{"compound": "TiZrHf2O8", "space_group": "#65", "method": "PET-OMat-S (machine-learned potential)", "volume per atom [Å³ per atom]": 12.3}
{"compound": "wurtzite BeO", "space_group": "P63mc", "method": "PBEsol+D3(BJ)", "volume per atom [Å³ per atom]": 6.8, "observed": "volume 6.90 Å³/atom (diffraction)"}
{"compound": "Ti2SrBaO6", "space_group": "#123", "method": "PET-OMAD-S (machine-learned potential)", "volume per atom [Å³ per atom]": 12.2}
{"compound": "L12 Cu3Pd", "method": "DFT-PBEsol", "volume per atom [Å³ per atom]": 12.2, "observed": "volume 12.56 Å³/atom (diffraction)"}
{"compound": "NbBiBa2O6", "space_group": "#25", "method": "rVV10", "remark": "doubtful", "volume per atom [Å³ per atom]": 18.0}
{"compound": "LuSi2NbO8", "space_group": "#119", "method": "SevenNet-l3i5+D3(BJ) (machine-learned potential)", "volume per atom [Å³ per atom]": 10.9}
{"compound": "Zn2Li", "space_group": "#191", "method": "PBE+D3(BJ)", "volume per atom [Å³ per atom]": 14.2}
{"compound": "GaSc3O6", "space_group": "#148", "method": "DFT (LDA)", "volume per atom [Å³ per atom]": 10.8}